compound & space group & theory & result & lab value \\
\hline
theta-TaN & P-6m2 & r2SCAN & incompressibility 361 GPa & bulk modulus = 369 GPa (powder, synchrotron XRD in a diamond anvil cell to 41 GPa) \\
LaOBr(001)/Sb₂Se₃(100) junction & - & r2SCAN+rVV10 & work of separation (WoS) 0.165 J m-2; d_min (film–substrate) 3.42 Å; potential step due to the interface dipole 0.0470 eV & - \\
NiAl(110) coating on ZrO₂(−111) (baddeleyite structure) & - & r2SCAN+rVV10 with HSE06 band edges & electron barrier height 1.46 eV & - \\
Hf5Si3N & P63/mcm & PBEsol & magnetization M 0.00 μB per atom & - \\